NaCl-type GaN, Au dopant on a Ga site (AuGa), on 1 of 16 sublattice sites | mBJ | calculated largest energy gap near the Fermi level 1.231 eV | calculated E_gap (HOMO-LUMO) 1.231 eV [observed: undoped GaN (wurtzite, P63mc): band gap 3.5 eV (300 K)]
ilmenite-type MgGeO3 (R-3) | r²SCAN | calculated largest energy gap near the Fermi level 4.796 eV | calculated E_gap (HOMO-LUMO) 4.796 eV [observed: MgGeO3 (Pbca): optical gap 5.68 eV (polycrystal, 295 K, diffuse reflectance)]
Be2 La2 O5 (C2/c), P dopant on an O site (PO) (site 3 of 4), on 1 of 20 sublattice sites | r²SCAN | calculated largest energy gap near the Fermi level 2.005 eV | calculated E_gap (HOMO-LUMO) 1.074 eV
K2ScTlI6 (R3), Br substituting for I (site 2 of 2), 1 in 24 | HSE | calculated largest energy gap near the Fermi level 3.328 eV | calculated E_gap (HOMO-LUMO) 3.328 eV
trirutile-type Li2GeF6, Pt dopant on a Li site (PtLi), on 1 of 8 sublattice sites | DD-RSH-CAM | calculated largest energy gap near the Fermi level 6.345 eV | calculated E_gap (HOMO-LUMO) 6.345 eV | total magnetization of the cell 1 μ_B | largest local spin magnetic moment μ_spin 0.801 μ_B
chalcopyrite ZnSiP2, W dopant on a Si site (WSi), on 1 of 8 sublattice sites | GGA-PBEsol (remark: doubtful: the moment doesn't fit the electron count, so bands are partly filled on this k-mesh) | calculated largest energy gap near the Fermi level 0.486 eV | calculated E_gap (HOMO-LUMO) 0.000 eV [observed: undoped ZnSiP2 (I-42d): band gap 2.14 eV (124 K, pseudodirect or indirect, weak, E perpendicular to c, possibly defect-related, absorption)]
Cd3 Hg2 Se2 Te3 (Cm) | LAK | calculated largest energy gap near the Fermi level 0.466 eV | calculated E_gap (HOMO-LUMO) 0.466 eV
Ca1 Mg2 S3 (P-3m1), neutral interstitial Cu atom (Cu_{i}), simulation box of 24 atoms | DD-r2SCANH (remark: doubtful) | calculated largest energy gap near the Fermi level 3.692 eV | total magnetization of the cell 0.500 μ_B | largest local spin magnetic moment μ_spin 0.042 μ_B
Cu3NbSeTe3 (R3m), Bi substituting for Se, 1 in 4 | r2SCAN-L | calculated largest energy gap near the Fermi level 0.897 eV | calculated E_gap (HOMO-LUMO) 0.000 eV
Cd1 O8 Zn7 (P3m1), neutral O vacancy (VO) (site 5 of 8), simulation box of 64 atoms | DSH | calculated largest energy gap near the Fermi level 2.231 eV | calculated E_gap (HOMO-LUMO) 2.231 eV
CaInCl3 (Cmcm), neutral H interstitial, 30-atom cell | HSE | calculated largest energy gap near the Fermi level 1.634 eV | calculated E_gap (HOMO-LUMO) 1.188 eV | total magnetization of the cell 1 μ_B | largest local spin magnetic moment μ_spin 0.265 μ_B
Cs2CaF4 (I4/mmm), Rb substituting for Cs, 1 in 10 | r²SCAN | calculated largest energy gap near the Fermi level 7.006 eV | calculated E_gap (HOMO-LUMO) 7.006 eV
Pb4 S3 Se1 (Fmm2), neutral Pb self-interstitial (Pb_{i}), simulation box of 32 atoms | HSE | calculated largest energy gap near the Fermi level 0.362 eV | calculated E_gap (HOMO-LUMO) 0.362 eV
CdHg3Zn2S6 (P3m1), B substituting for Zn (site 2 of 2), 1 in 6 | HSE | calculated largest energy gap near the Fermi level 1.011 eV | calculated E_gap (HOMO-LUMO) 0.000 eV
InGaZnO4 (R3m), Au substituting for In, 1 in 4 | r²SCAN | calculated largest energy gap near the Fermi level 0.705 eV | calculated E_gap (HOMO-LUMO) 0.705 eV [observed: undoped InGaZnO4 (R-3m): band gap 3.27 eV (powder, optical gap)]
Ga3BN3P (P3m1), neutral Ga vacancy (site 1 of 3), 32-atom cell | CAM-B3LYP (remark: doubtful: the moment doesn't fit the electron count, so bands are partly filled on this k-mesh) | calculated largest energy gap near the Fermi level 0.600 eV | calculated E_gap (HOMO-LUMO) 0.000 eV | total magnetization of the cell 2 μ_B | largest local spin magnetic moment μ_spin 0.487 μ_B
Gd2 O7 Ti2 (Fd-3m), Lu dopant on a Gd site (LuGd), on 1 of 8 sublattice sites | DD-RSH-CAM | calculated largest energy gap near the Fermi level 5.521 eV | calculated E_gap (HOMO-LUMO) 5.521 eV | total magnetization of the cell 49 μ_B | largest local spin magnetic moment μ_spin 6.901 μ_B [observed: undoped Gd2 O7 Ti2 (cubic pyrochlore, Fd-3m): band gap 3.5 eV]
Ge2 In2 O7 (Fd-3m) | HISS | calculated largest energy gap near the Fermi level 4.434 eV | calculated E_gap (HOMO-LUMO) 4.434 eV [observed: Ge2 In2 O7 (C2/m): band gap 4.43 eV]
Bi2 S1 Se2, ultrathin sheet | HSE | calculated largest energy gap near the Fermi level 1.540 eV | calculated E_gap (HOMO-LUMO) 1.540 eV
As5 B2 Ga3 (Imm2), neutral As vacancy (VAs) (next to 1 B), simulation box of 50 atoms | HSE (remark: doubtful: a hybrid seldom loses a moment, so this one has probably kept a false state from its start) | calculated largest energy gap near the Fermi level 0.593 eV | calculated E_gap (HOMO-LUMO) 0.000 eV | total magnetization of the cell 0.000 μ_B | largest local spin magnetic moment μ_spin 0.000 μ_B
ZnTe (F-43m) | DFT-LDA | calculated largest energy gap near the Fermi level 1.148 eV | calculated E_gap (HOMO-LUMO) 1.148 eV [observed: band gap 2.28 eV (298 K)]
Zn2SiO4-V, Mn dopant on a Si site (MnSi), on 1 of 4 sublattice sites | GW (G0W0 from r2SCAN) (remark: doubtful) | calculated largest energy gap near the Fermi level 2.059 eV [observed: undoped Zn2SiO4 (willemite, R-3): band gap 5.4 eV]
Ga2 Ge1 Mg3 O8 (Cm), neutral Ga vacancy (VGa) (site 1 of 2), simulation box of 28 atoms | HSE | calculated largest energy gap near the Fermi level 1.701 eV | calculated E_gap (HOMO-LUMO) 0.348 eV | total magnetization of the cell 3 μ_B | largest local spin magnetic moment μ_spin 0.775 μ_B
Ge2 Hf1 O8 Ti1 (Pmmm) | HSE | calculated largest energy gap near the Fermi level 2.990 eV | calculated E_gap (HOMO-LUMO) 2.990 eV